First-principles data

Within r2SCAN, CuRuTi$_{2}$ [Fm$\bar{3}$m, #225] is found to have a cell parameter a of 6.125 angstrom, a mass density of 7.525 g/cm3 and a mean nearest-neighbour distance of 2.652 angstrom.
ordered CaMgSe$_{0.25}$S$_{0.25}$Te$_{1.5}$ [Pm, #6] was studied in PET-MAD-S 1.6 (machine-learned potential), where its ΔE$_{f}$ equals -1.5 eV per atom.
Within HSE06, O$_{4}$SbSc [Cmmm, #65] (+1.6% uniaxial strain along [010]) is found to have a theoretical band gap of 3.4 eV.
Within HSE06, Al$_{3}$Cu$_{2}$Y [P6/mmm, #191] (+4.5% shear strain between [0001] and [11-20]) (remark: without LO-TO splitting) is found to have a top zone-centre optical mode of 459 cm⁻¹.
Ag$_{2}$BaGeSSe$_{3}$ [P1, #1] (+2% uniaxial strain along [100], other dimensions held) was studied in HSE06, where its lowest Γ-point phonon frequency excluding acoustic modes (imaginary reported as negative) equals 31.95 cm⁻¹.
MgSe [P4$_{2}$/mnm, #136] (+1.6% biaxial strain in the (100) plane, other dimensions held) was studied in PBEsol+D4, where its theoretical band gap equals 2.4 eV. In the lab, unstrained MgSe (zinc blende, F-43m) shows a band gap of 4.05 eV (300 K).
ordered Sc$_{0.5}$Ga$_{0.5}$N [R$\bar{3}$m, #166] was studied in LDA, where its volume per atom equals 10 A^3/atom.
defect chalcopyrite Ga$_{2}$MnS$_{4}$ (+3% biaxial strain in the (001) plane, other dimensions held) was studied in SevenNet-0 (machine-learned potential) (remark: without LO-TO splitting), where its top zone-centre optical mode equals 309 cm⁻¹.
BaBiRb [P6$_{3}$/mmc, #194] was studied in HSEsol, where its average electron effective mass equals 0.12 m_e.
Within r2SCAN+D3(BJ)-ATM, La2ZrScGe2 [Immm] is found to have a volume per atom of 25 A^3/atom.
ordered Hg$_{0.4}$Zn$_{0.6}$Se$_{0.2}$Te$_{0.8}$ [R3m, #160] (on the lattice of Cd2Zn3SeTe4) was studied in HISS, where its theoretical band gap equals 0.7 eV.
Bi$_{2}$CaO$_{6}$Pd [R3, #146] was studied in MACE-MPA-0 (machine-learned potential), where its volume per atom equals 15 A^3/atom.
Within PBEsol, GeYZn$_{2}$ [P4/mmm, #123] is found to have a ΔE$_{f}$ of -0.4 eV per atom.
Within PBEsol, AsNbS [Immm, #71] (remark: without LO-TO splitting) is found to have a top zone-centre optical mode of 320 cm⁻¹.
Within HSE06+D3(BJ), 1T-NbTe$_{2}$ [P$\bar{3}$m1, #164] (at 0.5 GPa) is found to have a theoretical band gap of 0.0 eV. Experimentally, NbTe2 (C2/m) at ambient pressure has a band gap of 0 eV (a metal, no gap).
Within HSE06, GaO$_{6}$V$_{3}$ [R3, #146] (remark: doubtful) is found to have a theoretical band gap of 1.9 eV.
Within r2SCAN, MgSnNi2 [Fm-3m] is found to have an electrical resistivity at 300 K of 9 μΩ·cm.
CdAsO2Cl [P21/m] (on the lattice of CdSbO2Cl) was studied in r2SCAN, where its lowest Γ-point phonon frequency excluding acoustic modes (imaginary reported as negative) equals -265.1 cm⁻¹, its average electronic part of the relative permittivity equals 3.997 and its direction-averaged n(0) equals 1.999.
As$_{2}$S$_{2}$Se [R3m, #160] was studied in r2SCAN+D3(BJ), where its volume per atom equals 21 A^3/atom.
Within PET-OMAD-S+D3(BJ) (machine-learned potential), N$_{2}$SeZr$_{2}$ [P6$_{3}$/mmc, #194] (+0.5% biaxial strain in the (0001) plane) (remark: without LO-TO splitting) is found to have a top zone-centre optical mode of 633 cm⁻¹.
3R-WSe2 [R3m] was studied in LDA, where its total energy per atom referenced to the 2H (trigonal prismatic) polymorph equals 2.68 meV atom⁻¹.
Within HSE06+D3(BJ), gamma-InSe [R3m, #160] is found to have a theoretical band gap of 1.2 eV. Experimentally, InSe (R3m) has a band gap of 1.25 eV (γ, single crystal, 298 K, PL peak energy, exfoliated multilayer flake about 20 nm thick, photoluminescence).
BaF$_{6}$Sn [R$\bar{3}$m, #166] (-1% uniaxial strain along [11-20]) was studied in HSE06, where its theoretical direct band gap equals 7.609 eV, its energy relative to the unstrained structure equals 0.262 meV atom⁻¹ and its applied uniaxial stress (σ > 0 for tension) equals -0.544 GPa.
Within PBEsol+DMFT, MnPt5 [Cmmm] is found to have a largest paramagnetic-state d-shell local moment at long times of 3.982 μ_B and a largest instantaneous d-shell magnetic moment of 4.082 μ_B.
Within HSE06, AsIn$_{2}$O$_{8}$Ta [Cmmm, #65] is found to have a ΔE$_{f}$ of -1.8 eV per atom.
Within HSE06, Ta$_{5}$V [Cmmm, #65] (+2.25% biaxial strain in the (010) plane) is found to have a near-Fermi-level density of states (DOS, window half-width ≈ 0.2 eV) of 1.048 states/eV per atom, an energy relative to the unstrained structure of 12.43 meV atom⁻¹ and a mean in-plane stress σ$_{∥}$ (positive = tensile) of 5.210 GPa.
Within r2SCAN+SOC, NbVB2 [Amm2] (remark: doubtful: it includes the strain energy of another functional's geometry) is found to have a ΔE$_{f}$ of -0.8 eV per atom.
Cd$_{4}$S$_{6}$SeZn$_{3}$ [R3m, #160] was studied in r2SCAN+D3(BJ), where its volume per atom equals 23 A^3/atom.
Within PBEsol, ordered PtCd$_{0.5}$Zn$_{0.5}$ [Pmmm, #47] is found to have a K$_{0}$ of 181 GPa.
Within HSEsol, CuKNa$_{4}$O$_{2}$Se [P4/mmm, #123] (+1.5% uniaxial strain along [001]) is found to have a theoretical direct band gap of 2.768 eV.
HfOZr$_{2}$ [Cmmm, #65] was studied in MACE-MPA-0 (machine-learned potential), where its G$_{Hill}$ equals 60.76 GPa, its VRH Young's modulus equals 162.3 GPa, its Poisson's ratio (Hill) equals 0.336, its polycrystalline longitudinal sound velocity equals 5.189 km/s, its polycrystalline shear wave velocity equals 2.580 km/s and its elastic Debye temperature θ$_{D}$ equals 334.3 K.
Within DD-r2SCANH, Br$_{2}$CdLa$_{2}$O$_{4}$Pb [Amm2, #38] is found to have a theoretical band gap of 4.2 eV.